Simulation summary

Formula  Space group  Case  Functional  Remark  Result  observed
LaIrCoO₆ (lanthanum iridium cobalt oxide)  P312, #149  -  CHGNet 0.3.0 (machine-learned potential)  -  G_H 23.47 GPa; E_VRH 64.33 GPa; C11 138.4 GPa; C12 81.51 GPa; C13 61.59 GPa; C33 89.42 GPa  -
LaSF  P6₃/mmc, #194  neutral interstitial S (Sᵢ), cell size N_atoms = 24  DD-r²SCANH  -  calculated widest band gap in the vicinity of the Fermi level 3.106 eV; calculated HOMO-LUMO energy gap ΔE_HL 3.106 eV  undoped LaSF (P4/nmm): band gap 2.71 eV (powder, diffuse reflectance)
Sc4Sb4SeS3  I4mm  -  PBEsol  doubtful: the cell and its end members may not have kept one structure  formation energy referenced to the P4/nmm phases of ScSbS and ScSbSe 5.828 meV/atom  -
Mg₂C₃ (magnesium carbide)  Pnnm, #58  Li on the Mg site (Li_Mg), 1-in-16 replacement  r2SCAN  doubtful: the moment doesn't fit the electron count, so bands are partly filled on this k-mesh  total spin moment per cell 0.778 μB; largest atomic spin magnetic moment 0.050 μB  -
LaPd₇As₂ (lanthanum palladium arsenide)  I4/mmm, #139  (100)-oriented surface, film thickness 6.2 Å  PBEsol  -  E_surf 1.21 J/m2  -
BaMg₅Pt₂ intermetallic  Immm, #71  (010)-oriented surface, film thickness 12.2 Å  SevenNet-l3i5 (machine-learned potential)  -  E_surf 0.58 J/m2  -
Pt₃Al₂ intermetallic  P6₃/mmc, #194  -  MEAM (force field)  -  C44 59.23 GPa; ν_VRH 0.341; isotropic aggregate V_P 4.526 km/s; aggregate shear-wave velocity V_S 2.223 km/s; θ_D^el 292.7 K  -
LaAgSi  Cmcm  -  r2SCAN  -  DOS near E_F (about ±0.4 eV) 0.385 states/eV per atom; G_H 47.12 GPa; E_VRH 118.3 GPa; ν_VRH 0.255; isotropic aggregate V_P 4.721 km/s; aggregate shear-wave velocity V_S 2.708 km/s  -
YLuS₃ (yttrium lutetium sulfide)  Cmcm, #63  (110)-oriented surface, film thickness 7.1 Å  r2SCAN  -  electron affinity (EA) 3.97 eV  -
Ni3In2  P63/mmc  -  PBEsol  -  formation enthalpy -0.17 eV per atom  -
SrHfO₃ (strontium hafnium oxide)  Ima2, #46  -  r2SCAN  -  formation enthalpy -3.55 eV per atom  SrHfO3 (monoclinic): formation enthalpy -3.6972 eV/atom (298 K)
Hf₃TiCr₂Si₄ (hafnium titanium chromium silicide)  Amm2, #38  -  SevenNet-0 (machine-learned potential)  -  formation enthalpy -0.68 eV per atom  -
NiWO₄ (nickel tungsten oxide)  P2₁/c, #14  -  PBEsol  -  θ_D^el 505.9 K  -
ZrVS₄ (zirconium vanadium sulfide)  Pc, #7  (010)-oriented surface, film thickness 18.1 Å  r2SCAN  doubtful: the gap is so narrow that the bands may be crossed or inverted  calculated bandgap 0.04 eV  -
FrRuF₆ (francium ruthenium fluoride)  R3̄m, #166  -  HSE06  -  calculated bandgap 3.83 eV  -
In3Al3PAs5  R3  Sn substituting for Al (site 3 of 3), 1 in 6  r2SCAN  -  lattice parameter a 7.237 Å; unit cell dimension c 20.45 Å; average distance from the impurity site to the 4 nearest atoms 2.721 Å; volume change per atom 2.570 %  -